Calculated properties

Within hybrid DFT (HSE06), NaCaP in F-43m is found to have a theoretical bandgap of 2.60 eV.
Within hybrid DFT (HSE06), Cs3RbNa2As2 in P3m1 (keeping the Cs3RbNa2P2 lattice) (remark: doubtful: it relaxed to a cell whose proportions differ from the given one's by over 8%) is found to have a theoretical bandgap of 0.63 eV.
Within WC, Sr2Mg2SiGe in P4mm (-2.25% uniaxial strain parallel to [110]) is found to have a theoretical bandgap of 0.00 eV.
Within HSEsol, primitive-mixed CuAu Cu2ZnSnS4 is found to have a theoretical bandgap of 1.15 eV.
La7In in Fm-3m (under uniaxial strain of +4.5% in the [110] direction, other dimensions fixed) was studied in hybrid DFT (HSE06), where its theoretical bandgap equals 0.00 eV.
MgAg2GeSe4 in I-4 (under uniaxial strain of +1.6% in the [100] direction, other dimensions fixed) was studied in hybrid DFT (HSE06), where its theoretical bandgap equals 1.56 eV.
Within r2SCAN+D3(BJ), epsilon-InSe in P-6m2 (+3.38% [1-100]/[0001] shear strain) is found to have a theoretical bandgap of 0.82 eV. Measurements on unstrained InSe (P-6m2) find a band gap of 1.31 eV (4 K, near-band-edge photoluminescence peak).
MoPdNi4 in F-43m was studied in HSE12, where its theoretical bandgap equals 0.00 eV.
Within hybrid DFT (HSE06), VTl2F4 in I4/mmm (+1.6% (001) biaxial strain) is found to have a theoretical bandgap of 1.36 eV.
MnIrRhSn in Pmmm was studied in DFT (r2SCAN) (remark: not the ground state), where its theoretical bandgap equals 0.00 eV.
Ca2Ni2Ga in C2/m was studied in hybrid DFT (HSE06), where its theoretical bandgap equals 0.00 eV.
Within hybrid DFT (HSE06), TaGaB in P2_1/m is found to have a theoretical bandgap of 0.00 eV.
Nb3C in Cmcm was studied in DFT (r2SCAN), where its theoretical bandgap equals 0.00 eV.
Ta5Ru in C2/m was studied in hybrid DFT (HSE06), where its theoretical bandgap equals 0.00 eV.
Within r2SCAN+D3(BJ), PtNbSe4 in P2/m is found to have a theoretical bandgap of 0.00 eV.
Pd8Ga in I4/mmm was studied in DFT (PBEsol), where its theoretical bandgap equals 0.00 eV.
Mg4ZnO5 in R-3m was studied in SCAN, where its theoretical bandgap equals 4.17 eV.
Within GW (G0W0 from HSE06), SnSi7 in Cm (-1.6% (001) biaxial strain) is found to have a theoretical bandgap of 0.72 eV.
SnS2 in I-42d was studied in TM, where its theoretical bandgap equals 1.97 eV. Measurements on SnS2 (phase not stated) find a band gap of 2.18 eV (bulk).
Within GW (G0W0 from r2SCAN), Ag2Na3H5 in C2/m is found to have a theoretical bandgap of 2.60 eV.
Within HISS, WP2 in Cmc21 (+2% biaxial strain in the (001) plane, other dimensions held) is found to have a theoretical bandgap of 0.00 eV. Experimentally, unstrained WP2 (Cmc21) has a band gap of 0 eV (a metal, no gap).
Sn3HfO8 in Cmmm was studied in HISS+SOC, where its theoretical bandgap equals 5.13 eV.
Ba2Sb2O5 in P2_1/c was studied in TASK, where its theoretical bandgap equals 2.82 eV.
Within hybrid DFT (HSE06), MgZnO2 in I41/amd (at 7.5 GPa) is found to have a theoretical bandgap of 3.95 eV. Experiment gives Mg0.5Zn0.5O (alloy) a band gap of 4.5 eV (film).